At the DFT-r2SCAN level, a neutral v_Ga center in BaGa2As2 in P21/c (Ga-rich limit) shows a formation energy of 2.35 eV.
According to DFT-HSE06, TlScS2 in P63/mmc has a calculated least direct gap of 2.65 eV and a calculated band gap with spin-orbit coupling of 1.24 eV. In the lab, TlScS2 (P63/mmc) shows a band gap of 1.51 eV (optical).
According to the study of a defect (r²SCAN+rVV10, against HSE06's band edges), a C_i center in Cd3Se2S in Cc has a defect's formation energy in mid-gap, under the growth that favours it of 4.63 eV and an interstitial's formation energy in mid-gap, from its element of 4.63 eV.
At the DFT-r2SCAN level, Ti2TcRh in Fm-3m shows a formation energy of -0.81 eV per atom.
According to DFT-r2SCAN, the GdCd2Sn(001) surface in P4/mmm has a surface energy of 0.75 J/m².
At the r²SCAN+rVV10 level, SnGe3 in P-4m2 shows a shear modulus of 42 GPa and a Young's modulus of 104 GPa.
According to DFT-r2SCAN, Ba7B4S13 in C2/c has a bulk modulus of 35 GPa.
At the DFT-PBEsol level, Ti5P3 in P63/mcm shows a shear modulus of 64 GPa and a Young's modulus of 170 GPa.
At the r²SCAN+rVV10 level, HfTiN2 in P4/mmm shows a formation energy of -1.97 eV per atom.
At the DFT-r2SCAN level, the Ti6IrZn(111) surface in Pm-3 shows a surface energy of 2.01 J/m².
At the r²SCAN+rVV10 level, the ZrNbAl6(112) surface in P4/mmm shows a work function of 4.02 eV.
At the r²SCAN+rVV10 level, W2CuAl5 in P4/mmm shows a formation energy of -0.16 eV per atom.
At the DFT-r2SCAN level, the (100) surface of Li2Au4In3 in C2/m shows a surface energy of 0.55 J/m².
At the DFT-r2SCAN level, Mg3TaPt12 in P4/mmm shows a formation energy of -0.70 eV per atom.
According to r²SCAN+rVV10, Hf4Cd2N in Fd-3m has a net magnetic moment of 0.00 μB per atom.
At the DFT-HSE06 level, YInSe3 in I41/amd shows a net magnetic moment of 0.00 μB per atom.
At the DFT-r2SCAN level, infinite-layer NdNiO2 shows a volume of 12.6 Å³ per atom. Experiment gives it a volume of 12.61 Å³/atom (diffraction).
According to DFT-r2SCAN, Hf2FeSi2 in C2/m has a shear modulus of 105 GPa and a Young's modulus of 256 GPa.
At the DFT-r2SCAN level, Cu2Ga2TeSe3 in C2 shows a bulk modulus of 65 GPa.
According to DFT-r2SCAN, Rh4Ge in Cmmm has a shear modulus of 76 GPa and a Young's modulus of 203 GPa.
According to DFT-r2SCAN, the Pd3Sb(221) surface in Pmma has a surface energy of 1.11 J/m².
At the r²SCAN+U level, Mn24GeSi7O32F16 in Cm shows a bulk modulus of 116 GPa.
According to the study of adsorption in HSE06 (starting from r²SCAN's structures), the rhombohedral MoB2(10-14) surface has an adsorption energy of H by HSE06 of -0.99 eV, an adsorption energy of S by HSE06 of -1.98 eV and an adsorption energy of H less that of S by HSE06 of 0.99 eV.
According to DFT-r2SCAN, the Ta3Fe3AlSi5(100) surface in Immm has a work function of 4.19 eV.